DFT results

tetragonal VNb2Pt (space group P42/mmc) was studied in PBEsol+DMFT, where its maximum long-time d-shell magnetic moment in the paramagnetic phase equals 0.735 μB, its max. instantaneous d moment equals 2.049 μB and its quasiparticle mass renormalisation equals 1.414.

trigonal Hg3SSe2 (space group P3m1) was studied in DFT-PBEsol, where its lowest zone-center optical phonon frequency (negative if imaginary) equals 16.37 cm⁻¹.

Within DFT-HSE06, tetragonal Sc2NbAlC (space group P4/mmm) (remark: doubtful: it includes the strain energy of another functional's geometry) is found to have a ΔE_f of -0.57 eV/atom.

Within TM, Cs2CdO2 (space group I4/mmm) is found to have a ΔE_f of -1.10 eV/atom.

rhombohedral InGa4PAs4 (space group R3m) was studied in DFT-HSE06, where its mean atomic volume equals 23.5 A^3/atom.

cubic BaSiF6 (space group Fm-3m) was studied in PBEsol+D3, where its m_e* equals 0.53 m_e.

trigonal Pd2CuAl3 (space group P-3m1) was studied in PET-OMat-S (machine-learned potential), where its mean atomic volume equals 14.1 A^3/atom.

Within PET-OMat-S (machine-learned potential), rhombohedral Ti2AlC (space group R-3m) is found to have a mean atomic volume of 14.1 A^3/atom.

orthorhombic Pb2Ge3Si3 (space group Amm2) was studied in mBEEF, where its mean density of states in a window of roughly ±0.4 eV centred on E_F equals 0.042 states/eV per atom.

monoclinic InGa3N3As (space group Cm) was studied in DFT-HSE06, where its computed bandgap equals 0.00 eV.

Within rSCAN, NaIBr2 (space group P63/mmc) is found to have a computed minimum direct band gap of 1.383 eV.

trigonal Ba2TeH2 (space group P-3m1) (8 GPa) was studied in DFT-r2SCAN, where its a equals 4.380 angstrom, its length of lattice vector c equals 7.510 angstrom, its calculated density equals 5.379 g/cm3, its mean NN distance equals 2.708 angstrom and its average distance from the Te site to its 6 nearest neighbors equals 3.287 angstrom.

Within DFT-HSE06, tetragonal Ag2Au (space group I4/mmm) (+2% isotropic strain within the (001) plane) is found to have a mean atomic volume of 17.8 A^3/atom.

cubic TaGe (space group Fm-3m) was studied in MACE-MPA-0 (machine-learned potential) (remark: without LO-TO splitting), where its highest phonon wavenumber at q = 0 (without LO–TO splitting) equals 194 cm⁻¹.

GaAs (-1% isotropic strain within the (110) plane) was studied in DFT-PBEsol, where its computed bandgap equals 0.47 eV. As measured, unstrained GaAs (zincblende, F-43m) has a band gap of 1.4 eV.

orthorhombic SrNiRuSiGe (space group C2221) was studied in DFT-PBEsol, where its polycrystalline longitudinal sound velocity equals 5.155 km s⁻¹, its S-wave velocity of the polycrystalline material equals 3.083 km s⁻¹ and its θ_D from the mean sound velocity equals 392.0 K.

tetragonal Ti2ZrNi (space group P4/mmm) (same cell size and shape as Ti2NbNi) was studied in DFT-r2SCAN, where its basal-plane resistivity scaling figure of merit (ρ_0λ) equals 8.603 10⁻¹⁶ Ω m² and its c-axis resistivity–mean free path product equals 20.69 10⁻¹⁶ Ω m².

orthorhombic CaAl2Se3S (space group Ccc2) was studied in DFT-r2SCAN, where its ΔE_f equals -1.46 eV/atom.

Within AM05+U, cubic NdNi4In (space group F-43m) is found to have a mean density of states in a window of roughly ±0.2 eV centred on E_F of 0.627 states/eV per atom, a spin polarization around the Fermi energy of 5.54 % and a maximum site-projected spin moment of 2.897 μB.

monoclinic BaN2 (space group C2/c) was studied in DFT-PBEsol, where its mean atomic volume equals 17.8 A^3/atom. In experiments on it, the volume is 18.39 Å³/atom (295 K, diffraction).

rhombohedral CdGaAsS (space group R3m) was studied in DFT-PBEsol, where its reciprocal of the direction-averaged inverse hole effective mass equals 0.095 m_e, its arithmetic mean of the Voigt and Reuss shear moduli equals 29.27 GPa, its Young's modulus E in the Hill approximation equals 76.47 GPa, its C11 equals 109.1 GPa and its C12 equals 43.34 GPa.

Within AFQMC, tetragonal InB2AlN4 (space group I-4) is found to have an atomisation energy per atom of 5.461 eV/atom.

monoclinic NiAs2 (space group C2/c) was studied in TASK (remark: doubtful), where its m_e* equals 0.65 m_e.

orthorhombic TiTaWMo (space group Cmm2) was studied in DFT-r2SCAN, where its dimensionless electron–phonon coupling λ_el-ph equals 0.728 and its electron mean free path at 300 K equals 4.086 nm.